Calculated properties

## Co2Tb4LuAs (I4/mcm, no. 140)
DFT-PBE results
cell length a: 7.471 Å
cell length c: 12.99 Å

## ordered W0.5Mo1.5N (Imm2, no. 44), (100)-plane biaxial strain: -1.6%
DFT-PBE results
cell length a: 4.252 Å
b-axis lattice constant: 4.173 Å
cell length c: 8.104 Å
theoretical density: 11.54 g/cm^3
average distance from each atom to its closest neighbor: 2.090 Å
minimum distance from N to its nearest neighbors: 2.087 Å

## Li8SrCaB4O12 (P2/m)
SCAN results
calculated direct band gap: 5.017 eV

## NiCoFe2 (P4/mmm, no. 123), (001)-plane biaxial strain: -1%
DFT-PBEsol results
calculated band gap Eg: 0.00 eV

## cesium dichloroiodide (CsICl2) (R-3m, no. 166)
HSE06@PBE results
calculated direct band gap: 3.584 eV

## TaO2F (P42/mmc), -2.4% biaxial strain in the (100) plane
HSE06@PBE results
calculated band gap Eg: 4.00 eV
experiment: unstrained TaO2F (perovskite-type with empty A site, Pm-3m): band gap = 4.1 eV (powder, diffuse reflectance)

## Ge2Sb2Se2Te3 (Cm, no. 8), (100)-plane biaxial strain: +1.5%
DFT-PBEsol results
V/N: 28.7 Å3/atom

## TaMoS4 (P-6m2), on the lattice of TaMoSe4
rev-vdW-DF2 results
N(E) within ~0.2 eV of EF: 0.422 states/eV per atom

## manganese sulfide (MnS) (R-3m, no. 166), [0001] axis strained uniaxially by -0.8%
WC results
largest on-site spin moment: 4.097 μ_B
E(ε) − E(0): 0.328 meV atom⁻¹
axial stress under uniaxial loading (tensile positive): -0.771 GPa
experiment: unstrained MnS (α, Fm-3m): ordered moment = 5 μB (for Mn, 4.2 K)

## ordered CrW0.5Mo0.5N2 (Pmm2, no. 25), (001)-plane biaxial strain: -0.75%
DFT-PBEsol results
first-shell N bond distance (max.): 2.118 Å
strain perpendicular to the (001) plane: 0.407 %

## RhNiSr3O6 (R-3c, no. 167)
DFT-r2SCAN results
largest on-site spin moment: 1.590 μ_B

## ordered Sn0.5Ge0.5S0.25Te0.75 (Cm, no. 8)
DFT-PBE results
heat of formation: -0.21 eV per atom